DFT results

MACE-MPA-0 (machine-learned potential) run on Al₄PN₃ (Cm) finished: Debye temperature derived from elastic moduli = 698.5 K
GGA-PBEsol run on Cd₃Mg₃S₅Se (P3m1) finished: Debye temperature derived from elastic moduli = 249.5 K
GGA-PBE run on Mg3CdO4 (P2/m), on the lattice of Mg3ZnO4 finished: Debye temperature derived from elastic moduli = 707.4 K
PET-MAD-S 1.6 (machine-learned potential) run on Sn5Ge3C2 (Cm) finished: Debye temperature derived from elastic moduli = 260.1 K
GGA-PBE run on YZnGaO₄ (yttrium zinc gallium oxide) (R3m) finished: Debye temperature derived from elastic moduli = 466.8 K
rev-vdW-DF2 run on NbTiN₂ (niobium titanium nitride) (P4/mmm) finished: Debye temperature derived from elastic moduli = 747.5 K
PET-OMat-S (machine-learned potential) run on Ga₂AlNAs₂ (Imm2) finished: Debye temperature derived from elastic moduli = 395.2 K
r²SCAN run on TiInN₂ (titanium indium nitride) (P4/mmm) finished: Debye temperature derived from elastic moduli = 596.1 K
WC run on LiCaSb (lithium calcium antimonide) (P4/nmm) finished: Debye temperature derived from elastic moduli = 311.1 K
r²SCAN run on 2H-gallium(III) antimonide finished: Debye temperature derived from elastic moduli = 263.8 K [experiment: GaSb (F-43m): Debye temperature 269 K (from the low-temperature elastic constants, on a single crystal)]
PET-OMat-S (machine-learned potential) run on cadmium tin diarsenide (CdSnAs₂) (P4̄m2) finished: Debye temperature derived from elastic moduli = 200.1 K [experiment: CdSnAs2 (I-42d): Debye temperature 234.4 K (T -> 0 K)]
GGA-PBEsol run on brookite TiO2 (Pbca) finished: Debye temperature derived from elastic moduli = 687.3 K [experiment: TiO2 (rutile, P42/mnm): Debye temperature 784.4 K (298 K, from elastic constants, Hill average of single-crystal elastic constants, ultrasonic pulse)]
r²SCAN run on Mg3S2Te (P3m1) finished: Debye temperature derived from elastic moduli = 285.4 K
GGA-PBE run on InBPSb (P3m1) finished: Debye temperature derived from elastic moduli = 345.8 K
r2SCAN+D3(BJ) run on ordered In₀.₅Al₀.₅Sb (P3m1) finished: Debye temperature derived from elastic moduli = 241.5 K
LDA run on Ni (Fm-3m) finished: Debye temperature derived from elastic moduli = 523.6 K [experiment: Debye temperature 450 K (face-centered cubic, calorimetric, low-temperature specific heat)]